Calculated properties

## Sn4Ni4Ta3 (#121)
r²SCAN results
net magnetic moment μ: 0.0 Bohr magnetons per atom

## HfB (#63)
r²SCAN results
net magnetic moment μ: 0.0 Bohr magnetons per atom

## NiGeRuO5 (#62)
r²SCAN+U results
net magnetic moment μ: 0.0 Bohr magnetons per atom

## V2HgO6 (#60)
r²SCAN results
net magnetic moment μ: 0.0 Bohr magnetons per atom

## GeBAsO6 (Cc)
r²SCAN results
net magnetic moment μ: 0.0 Bohr magnetons per atom

## NiP2Se7 (#5)
r²SCAN+rVV10 results
net magnetic moment μ: 0.0 Bohr magnetons per atom

## Fe3MnC (#221)
OFR2 results
net magnetic moment μ: 0.6 Bohr magnetons per atom

## CuFeO2 (I-4m2)
r²SCAN+U results
net magnetic moment μ: 0.0 Bohr magnetons per atom
lab value: CuFeO2 (delafossite, rhombohedral, R-3m): saturation moment per atom 1.25 μB (powder, in a saturating field, 8 K, pulsed-field magnetization)

## WNbGaS5 (#6)
r²SCAN+rVV10 results
net magnetic moment μ: 0.0 Bohr magnetons per atom

## RuWHf (#11)
r²SCAN results
net magnetic moment μ: 0.0 Bohr magnetons per atom

## PrMn2GeSi (I4mm)
r²SCAN results
remark: 4f moments left out
net magnetic moment μ: 0.0 Bohr magnetons per atom

## Ba11Fe6O38As8 (#166)
r²SCAN+U results
net magnetic moment μ: 0.0 Bohr magnetons per atom

## CaMn3Ge (I4/mmm)
r²SCAN results
remark: the magnetic order is undecided
net magnetic moment μ: 0.0 Bohr magnetons per atom

## ScSbF6 (#62)
r²SCAN+rVV10 results
net magnetic moment μ: 0.0 Bohr magnetons per atom

## GeBi2Se (#139)
r²SCAN+D4 results
net magnetic moment μ: 0.0 Bohr magnetons per atom

## RhYSb (#189)
r²SCAN results
net magnetic moment μ: 0.0 Bohr magnetons per atom

## Mn2Sr2NCl5 (#113)
r²SCANh results
net magnetic moment μ: 0.0 Bohr magnetons per atom

## Fe2LaSi2 (#139)
r²SCAN results
net magnetic moment μ: 0.0 Bohr magnetons per atom

## PtBa2SiO6 (#14)
r²SCAN results
net magnetic moment μ: 0.0 Bohr magnetons per atom

## CoTiO3 (R-3)
r²SCAN+U results
net magnetic moment μ: 0.0 Bohr magnetons per atom

## Ag2CuHf (#129)
r²SCAN results
remark: the magnetic order is undecided
net magnetic moment μ: 0.0 Bohr magnetons per atom

## Al2ZnGeSe6 (#162)
r²SCAN+rVV10 results
net magnetic moment μ: 0.0 Bohr magnetons per atom

## FeCrF7 (I4/m)
r²SCAN+U+rVV10 results
net magnetic moment μ: 0.0 Bohr magnetons per atom

## Sb2SiS6 (#15)
r²SCAN+rVV10 results
net magnetic moment μ: 0.0 Bohr magnetons per atom